BaMgPt2In [I-4m2], in the BaMgPt2Al lattice by DFT (r2SCAN) -> resistivity times mean free path, ρλ (along c) 17.20 10⁻¹⁶ Ω m²
Cs2SiAs2 [Ibam] by hybrid DFT (HSE06) -> volume 36.4 Å³ per atom [measured: volume = 35.06 Å³/atom (diffraction)]
BAl3P2As2 [Pmm2] by DFT (PBEsol) -> bulk modulus 90 GPa
monoclinic NO2 [P21/c], at p = 4 GPa by r2SCAN+D3(BJ) -> longest distance from N to its first shell of neighbours 1.184 Å, change in volume -16.95 %
InGaBP3 [P63mc], -1% biaxial strain in the (0001) plane by sX-LDA -> computed band gap 0.28 eV
MnZnGe [I4/mmm] by vdW-DF-cx -> net moment 0.74 μB per atom
dolomite (CaMgC2O6), uniaxially strained by +1% along [0001] by hybrid DFT (HSE06) -> computed smallest direct gap 7.619 eV
ZnC4H4Se2S2 [C2] by DD-PBE0 -> computed band gap 3.77 eV
MnPd2 [C2/m] by PBEsol+SOC (remark: not the ground state) -> net moment 1.51 μB per atom
Au2Ge2BiSb [Pm] by DFT (PBEsol) -> volume 22.3 Å³ per atom
Y2Ge2O7 [C2/m] by hybrid DFT (HSE06) -> computed smallest direct gap 5.901 eV
ordered Hf0.5Ti0.5O2 [P21/m] by DFT (PBEsol) -> lowest optical phonon at the zone centre (negative if imaginary) 19.67 cm⁻¹
AlNiCu4 [P4/mmm] by DFT (LDA) (remark: doubtful: it relaxed to a cell whose proportions differ from the given one's by over 8%) -> density of states within about 0.2 eV of the Fermi level 0.444 states/eV per atom
K6Au2IBr3 [C2] by DFT (r2SCAN) -> computed band gap 3.70 eV
NaAgF6 [R-3] by DFT (LDA) -> mean electronic relative permittivity 3.027, long-wavelength refractive index (mean over directions) 1.740, birefringence (extraordinary less ordinary index) -0.011, lowest optical phonon at the zone centre (negative if imaginary) 99.12 cm⁻¹
GaAlN2 [Pmmn], +4.5% shear strain between [010] and [001] by PET-OMAD-S (machine-learned potential) -> energy relative to the unstrained cell 13.47 meV/atom, shear stress 10.95 GPa
Tl2CuSbS4 [I-42m] by DFT (r2SCAN) (remark: without LO-TO splitting) -> top optical phonon 327 cm⁻¹
CsHS [P21/m] by HSEsol -> computed band gap 4.21 eV
Pb3As4 [P-43m] by DFT (r2SCAN) -> volume 30.4 Å³ per atom
Mn2C [Pnnm] by AM05 -> density of states within about 0.2 eV of the Fermi level 0.593 states/eV per atom, spin polarisation near the Fermi level -21.14 %, largest spin moment on one atom 2.323 μB
Hf2Ti2CN3 [Cmmm] by DFT (r2SCAN) -> density 9.661 g/cm³, mean distance to the nearest neighbour 2.181 Å, lattice constant a 6.293 Å, lattice constant b 8.813 Å, lattice constant c 3.141 Å, mean distance from the Ti site to its 6 nearest neighbours 2.217 Å
MnZn2CoSe4 [P-42m], uniaxially strained by -0.75% along [001] by DFT (PBEsol) (remark: doubtful: a reported test of magnetic order or of stability may not show what is said of it) -> net moment 0.25 μB per atom
NaAgZnSnS4 [I-4] by B3LYP -> volume 25.1 Å³ per atom
ScAsO4 [Cmmm] by DFT (r2SCAN) -> lowest optical phonon at the zone centre (negative if imaginary) 123.5 cm⁻¹